Calculated properties

Q: What does PET-OMat-S (machine-learned potential) give for BaSnS2 (space group P21/c) (+1% biaxial strain in the (010) plane)?
A: The E_strained − E_unstrained is 1.416 meV/atom and the mean biaxial stress (tension positive) is 0.704 GPa.

Task: estimate the SevenNet-l3i5 (machine-learned potential) result for Ge3PtRu3Si (space group Pm).
Answer: bulk modulus 175 GPa

Q: What does MACE-MPA-0 (machine-learned potential) give for BGaN3Sc (space group Cm)?
A: The ΔHf is -0.81 eV per atom.

Q: What does PET-OMAD-S (machine-learned potential) give for CGe5Si4Sn2 (space group P1) (shear strain of +1.5% between the [001] and [010] directions)?
A: The E_strained − E_unstrained is 0.690 meV/atom and the shearing stress (τ) is 0.664 GPa.

Q: What does DFT-PBEsol give for MnO8SnTa2 (space group C2/m) (opposite spins on successive (010) layers)?
A: The largest local magnetic moment (spin contribution) is 4.404 μ_B and the energy relative to the FM-initialized state is -9.49 meV per Mn atom.

Q: What does DFT-PBE give for an isolated sheet of GeS?
A: The calculated direct gap Eg,dir is 2.698 eV.

Task: estimate the DFT-PBEsol result for BaO5Zr2 (space group C2/m).
Answer: mass per unit volume 5.502 g/cm³, mean nearest-neighbour (NN) spacing 2.097 Å, lattice parameter a 18.31 Å, b lattice parameter 4.117 Å, unit-cell edge length c 9.831 Å and interaxial angle β in the conventional cell 102.3 degrees

Task: estimate the PET-MAD-S 1.6 (machine-learned potential) result for GaIr2Sb (space group P-6m2).
Answer: Voigt–Reuss–Hill shear modulus 56.99 GPa, Young's modulus E in the Hill approximation 152.7 GPa, single-crystal elastic constant C11 196.3 GPa, single-crystal elastic constant C12 155.7 GPa, single-crystal elastic constant C13 91.43 GPa and single-crystal elastic constant C33 383.4 GPa

Q: What does DFT (LDA) give for AlGaO6Sc2 (space group R3)?
A: The volume is 10.1 Å^3/atom.

Task: estimate the DFT-PBEsol result for Mo3O8W (space group P2/m).
Answer: density of electronic states g(E) within roughly 0.4 eV on either side of the Fermi level 0.355 states/eV per atom

Q: What does DFT-PBEsol give for AlGaO8Ru4 (space group F-43m)?
A: The total magnetic moment per atom is 0.15 μ_B/atom.

Task: estimate the DFT-PBEsol result for CrHfSb2 (space group P-3m1) (biaxially strained by +2% in the (0001) plane, cell otherwise fixed).
Answer: total magnetic moment per atom 0.00 μ_B/atom

Q: What does DFT-PBE give for CaMn4O8 (space group R-3m)?
A: The volume is 12.1 Å^3/atom.

Task: estimate the DFT-PBE result for Ta3Ni2Si (space group Fd-3m).
Answer: calculated bandgap 0.00 eV

Task: estimate the MACE-MPA-0 (machine-learned potential) result for IrPt7Si8 (space group Pm) (-1.5% (100) biaxial strain).
Answer: volume 14.9 Å^3/atom

Q: What does DFT-PBEsol give for Ag2In4LiNaS8 (space group C2) (+1.5% (001) biaxial strain)?
A: The hole effective mass (harmonic mean over directions) is 0.519 m₀, the E_strained − E_unstrained is 2.329 meV/atom and the mean biaxial stress (tension positive) is 1.037 GPa.

Task: estimate the DFT (LDA) result for BNi6Sn2 (space group P-62m).
Answer: volume 11.8 Å^3/atom

Q: What does DFT (LDA) give for ZnMnSeTe (space group R-3m) (on the lattice of CdMnSeTe)?
A: The total magnetic moment per atom is 0.86 μ_B/atom.

Task: estimate the DFT-PBE result for HfZrO4 (space group Pmmn).
Answer: calculated direct gap Eg,dir 4.323 eV

Task: estimate the SCAN result for Rh2SnV (space group I4/mmm) (biaxially strained by +1% in the (001) plane, cell otherwise fixed).
Answer: density of electronic states g(E) within roughly 0.2 eV on either side of the Fermi level 0.681 states/eV per atom, ⟨vF⟩ 3.154 10⁵ m/s, spin polarization near the Fermi level 59.99 %, largest local magnetic moment (spin contribution) 1.678 μ_B, E_strained − E_unstrained 3.606 meV/atom and mean biaxial stress (tension positive) 4.137 GPa

Task: estimate the DFT-PBE result for Hf2O6Ti (space group Immm).
Answer: volume 10.3 Å^3/atom

Q: What does MACE-MPA-0 (machine-learned potential) give for Hf2KLaO6 (space group P4/mmm) (remark: without LO-TO splitting)?
A: The highest Γ-point phonon frequency is 769 1/cm.

Task: estimate the DFT-PBE result for Ba2O6PbSn (space group Fm-3m) (-2% (001) biaxial strain).
Answer: lowest ω_opt(Γ) (< 0 if imaginary) -149.8 1/cm

Task: estimate the DFT-PBE result for Ge2HfO8Ti (space group I-42m) (remark: doubtful: it includes the strain energy of another functional's geometry).
Answer: ΔHf -2.23 eV per atom

Q: What does RPBE give for Nb2S5 (space group Cmmm) (remark: doubtful: it includes the strain energy of another functional's geometry)?
A: The ΔHf is -0.52 eV per atom.

Q: What does DFT-PBEsol give for Li2Se4SnZn (space group I-4) (-1% (001) biaxial strain)?
A: The calculated direct gap Eg,dir is 1.439 eV.
Experimentally, unstrained Li2Se4SnZn (monoclinic, Pc) has a band gap of 1.87 eV.

Task: estimate the PET-OMat-S (machine-learned potential) result for TiMnO3 (space group R3c) (remark: not the ground state).
Answer: volume 11.1 Å^3/atom
When TiMnO3 (R-3) is measured, the volume is 10.89 Å³/atom (diffraction).

Task: estimate the DFT-PBEsol result for HfO4V (space group Pc).
Answer: ΔHf -3.01 eV per atom

Q: What does DFT-PBE give for Ba3O9SnTi2 (space group P4/mmm) (external pressure of 16 GPa)?
A: The volume is 12.4 Å^3/atom.

Q: What does optB88-vdW give for Ag7AuInSn (space group Pm) (+1.6% axial strain along [001] at fixed cross-section)?
A: The calculated bandgap is 0.00 eV.

Q: What does DFT-r2SCAN give for Al2PSbZr4 (space group Pm) (+3% (001) biaxial strain)?
A: The density of electronic states g(E) within roughly 0.2 eV on either side of the Fermi level is 0.287 states/eV per atom.

Task: estimate the DFT-PBE result for Cu2H2OS (space group Pm) (-0.8% biaxial strain in the (001) plane) (remark: without LO-TO splitting).
Answer: highest Γ-point phonon frequency 3606 1/cm